Within r²SCAN, half-Heusler MgCuSb is found to have a crystallographic density Dx of 5.882 g/cm3, an avg. NN distance rNN of 2.679 Å, a unit cell dimension a of 6.186 Å and an average distance d_avg from Sb to the 4 nearest atoms of 2.679 Å. As measured, it has a = 6.152 Å (cubic fluorite-like). Within DFT-LDA, chalcopyrite silver indium telluride is found to have a mean atomic volume of 31.9 A^3/atom. When it is measured, the volume is 33.02 Å³/atom (diffraction). Ti2MoWSe8 (P-6m2, No. 187) (superlattice with a 2 + 2 repeat) was studied in rev-vdW-DF2, where its ΔEf equals -0.81 eV atom⁻¹. Within BLYP+D3(BJ), InAlAsBi (Pmm2, No. 25) is found to have a calculated band gap of 0.00 eV. Within r²SCAN, SrPtAl (P-6m2, No. 187) is found to have a D(E) averaged from about 0.4 eV below to about 0.4 eV above EF of 0.577 states/eV per atom. Within GGA-PBE, AgPd (Pmmm, No. 47) (superlattice with a 3 + 3 repeat) is found to have a directionally averaged bare plasma frequency of 4.919 eV and a ρ × λ (directional average) of 11.11 10⁻¹⁶ Ω m². A 2D slab of ordered In0.5Ga0.5S was studied in PET-OMAD-S (machine-learned potential) (remark: doubtful: it includes the strain energy of another functional's geometry), where its ΔEf equals -0.56 eV atom⁻¹. Within PET-MAD-S 1.6 (machine-learned potential), Li4BaNaSi2 (P21/m, No. 11) (superlattice with a 2 + 2 repeat) (remark: doubtful: it relaxed to a cell whose proportions differ from the given one's by over 8%) is found to have a Hill-averaged shear modulus GH of 12.64 GPa, an E_VRH of 32.23 GPa, a ν_VRH of 0.275, a longitudinal wave velocity of the polycrystalline aggregate of 4.256 km/s, a shear sound speed (polycrystalline) of 2.371 km/s and an elastic Debye temperature θD of 278.2 K. A 2D slab of tantalum diselenide (TaSe2) (2L, θ = 0°, Se-over-hollow registry) was studied in GGA-PBE, where its E_vac − EF equals 5.41 eV. Within GGA-PBE, a 2D slab of niobium diselenide (NbSe2) (two monolayers stacked with a 180° twist, selenium over hollow sites) is found to have a D(E) averaged from about 0.2 eV below to about 0.2 eV above EF of 0.858 states/eV per atom. antiperovskite lithium oxybromide was studied in r²SCAN, where its mean atomic volume equals 12.4 A^3/atom. When Li3OBr (Pm-3m) is measured, the volume is 13.35 Å³/atom (diffraction). NiVPt (P4/mmm) (2 + 2 superlattice) was studied in GGA-PBEsol, where its magnetic moment equals 0.22 μ_B/atom. Within GGA-PBE, Bi2ScFeO6 (R3) (2 + 2 superlattice) is found to have a highest spin moment of any atom of 3.939 μB. MnNF (Cmmm) was studied in GGA-PBEsol, where its magnetic moment equals 0.98 μ_B/atom. wurtzite HgSe (P63mc) was studied in GGA-PBEsol, where its crystallographic density Dx equals 7.980 g/cm3, its avg. NN distance rNN equals 2.661 Å, its unit cell dimension a equals 4.348 Å, its c equals 7.106 Å and its average distance d_avg from Hg to the 4 nearest atoms equals 2.663 Å. Experiment gives HgSe (sphalerite, F-43m) a density of 8.25 g/cm³. Within GGA-PBEsol, Sc2Ag4MgAl (P4/mmm) (1 + 1 superlattice) is found to have a D(E) averaged from about 0.4 eV below to about 0.4 eV above EF of 0.511 states/eV per atom. A 2D slab of PtSSe was studied in PBE+D3(BJ) (remark: doubtful), where its VBM depth below vacuum equals 6.34 eV. WMoSe4 (P-6m2) was studied in PBE+D3(BJ), where its mean atomic volume equals 19.8 A^3/atom. Within GGA-PBEsol, Al2AsP (P3m1) (4 + 4 superlattice) is found to have a direction-averaged hole mass mh (harmonic mean) of 0.374 m_e. Within PBE+D3(BJ), a 2D slab of platinum diselenide (PtSe2) (2L, parallel, top-layer Se over bottom-layer Pt) is found to have an electron affinity of 4.51 eV. Within DFT-LDA, TiMoSiGe (P3m1, No. 156) (superlattice with a 3 + 3 repeat) (remark: doubtful: it includes the strain energy of another functional's geometry) is found to have a ΔEf of -0.35 eV atom⁻¹. A sheet of Sb2Se3 was studied in revPBE+D3(BJ), where its electron affinity equals 4.66 eV. ScTlS2 (R-3m, No. 166) was studied in GGA-PBEsol, where its me* equals 0.88 m_e. Cd4S2TeSe (P-4m2) (1 + 1 superlattice) was studied in GGA-PBEsol, where its elastic tensor component C44 equals 20.63 GPa. Sn2SSeTe2 (P3m1, No. 156) was studied in PBE+D3(BJ), where its crystallographic density Dx equals 6.242 g/cm3, its avg. NN distance rNN equals 2.784 Å, its unit cell dimension a equals 3.901 Å, its c equals 12.18 Å and its average distance d_avg from Sn to the 6 nearest atoms equals 2.824 Å. Within r²SCAN, ordered PtGe0.5Si0.5 (Pmc21, No. 26) (remark: doubtful: it includes the strain energy of another functional's geometry) is found to have a ΔEf of -0.57 eV atom⁻¹. Within SevenNet-0 (machine-learned potential), PdNiGeSi (Pmm2, No. 25) is found to have a mean atomic volume of 13.8 A^3/atom. Within GGA-PBEsol, KCuCdS2 (I-4m2, No. 119) is found to have a mean atomic volume of 21.4 A^3/atom. Within MACE-MPA-0 (machine-learned potential), LiBiS2 (P4/mmm, No. 123) is found to have a mean atomic volume of 22.0 A^3/atom. Within PBE0@PBE, strontium sulfite (SrSO3) (P21/m, No. 11) is found to have a calculated band gap of 6.66 eV. Within r²SCAN, Ga3AlP2SbAs (Pm, No. 6) (superlattice with a 2 + 2 repeat) is found to have a ΔEf of -0.41 eV atom⁻¹. A sheet of PtSeTe (two layers, turned 180°, Te over Se) was studied in PBE+D3(BJ), where its calculated lowest direct bandgap equals 0.646 eV.